Calculated properties

Formula  Space group  Case  measured  Method  Remark  Result
Ti2AlN  P63/mmc  +1% biaxial strain in the (0001) plane  -  DFT-r2SCAN  -  density of states within about 0.2 eV of the Fermi level 0.455 states/eV per atom; energy relative to the unstrained cell 2.755 meV/atom; mean in-plane stress, positive in tension 3.417 GPa
LaAu2Ga2 intermetallic  I4/mmm, #139  -  -  DFT-r2SCAN  -  volume 21 Å³ per atom
Te2SeSO8  Cm  +3% biaxial strain in the (010) plane  -  DFT-r2SCAN  -  lattice constant a 13.45 Å; lattice constant b 6.649 Å; density 4.202 g/cm³; mean distance to the nearest neighbour 1.715 Å; shortest distance from Se to its first shell of neighbours 1.697 Å; longest distance from Se to its first shell of neighbours 1.720 Å
Ca4BiSe2I  I4/mmm, #139  -  -  HISS+SOC  -  computed band gap 1.6 eV
BaAuGa2Al intermetallic  I-4m2, #119  -  -  MS2  -  computed band gap 0.0 eV
ScNaSSe  R3m  -  -  DFT-PBEsol  doubtful: the cell is unstable against strain in DFT  elastic constant C11 87.49 GPa; elastic constant C12 29.76 GPa; elastic constant C13 24.21 GPa; elastic constant C33 104.1 GPa; elastic constant C44 -8.61 GPa
KLi2SbSeS3  Cm  -  -  DFT-r2SCAN  -  mean electronic relative permittivity 4.297; long-wavelength refractive index (mean over directions) 2.073
VWRhPt intermetallic  Pmmm, #47  sheared by +4.5% between the [100] and [001] axes  -  PET-OMat-S (machine-learned potential)  without LO-TO splitting  highest zone-center phonon 242 cm⁻¹
CdZnSnSe4  I-4  -  -  r2SCAN0  -  computed band gap 2.8 eV
LaCuSi (lanthanum copper silicide)  I-4m2, #119  -  LaCuSi (P63/mmc): volume = 21.41 Å³/atom (diffraction)  MACE-MPA-0 (machine-learned potential)  -  volume 21 Å³ per atom
MgAl2Se4  I-4  -  -  DFT-HSE06  without LO-TO splitting  highest zone-center phonon 377 cm⁻¹
Ca2PdAu intermetallic  Fm-3m, #225  -  -  OFR2  -  density of states within about 0.2 eV of the Fermi level 0.475 states/eV per atom; mean Fermi velocity 6.713 10⁵ m/s
ordered LaHf0.5Zr0.5Ge  Immm, #71  -  -  DFT-PBEsol  -  density of states within about 0.2 eV of the Fermi level 1.321 states/eV per atom
MgAgGaSe3 (magnesium silver gallium selenide)  Cm, #8  -  -  DFT-r2SCAN  doubtful  mean lattice thermal conductivity at 300 K 2.114 W/(m K); mean lattice thermal conductivity at 300 K with a single isotope of each element 2.133 W/(m K)
Co2AgAl intermetallic  P3m1, #156  uniaxially strained by +1% along [1-100]  -  SevenNet-l3i5 (machine-learned potential)  -  volume 14 Å³ per atom
rhombohedral KNbO3  R3m  -1% biaxial strain in the (0001) plane  -  DFT-PBEsol  -  energy relative to the unstrained cell 2.381 meV/atom; mean in-plane stress, positive in tension -3.015 GPa
LaLu3S8 (lanthanum lutetium sulfide)  P1, #1  -  -  DSH  -  computed smallest direct gap 3.394 eV
V3Pd6ZnCd2  Cmmm  -  -  SevenNet-0 (machine-learned potential)  doubtful: it relaxed to a cell whose proportions differ from the given one's by over 8%  bulk modulus 172 GPa
BaMgCu2 intermetallic  R-3m, #166  -  -  DFT-r2SCAN  -  formation energy 0.0 eV per atom
L12 Pt3Ga  Pm-3m, #221  -  formation enthalpy = -165 kJ/mol, or -0.428 eV/atom (powder, direct synthesis calorimetry at 1373 K)  DFT-HSE06  -  formation energy -0.6 eV per atom
PtPd2NiGe2 (platinum palladium nickel germanide)  P-4m2, #115  -  -  DFT-HSE06  -  computed band gap 0.0 eV
ordered In0.5Ga0.5P0.25As0.75  Pmm2, #25  -  -  DFT-r2SCAN  -  lowest optical phonon at the zone centre (negative if imaginary) 53.68 cm⁻¹
Ti3Cu intermetallic  Pm-3n, #223  -  -  DFT (LDA)  -  formation energy -0.1 eV per atom
ordered Sn0.25Si0.75  Cmcm, #63  same cell size and shape as GeSi3  -  SCAN+rVV10  -  computed band gap 0.3 eV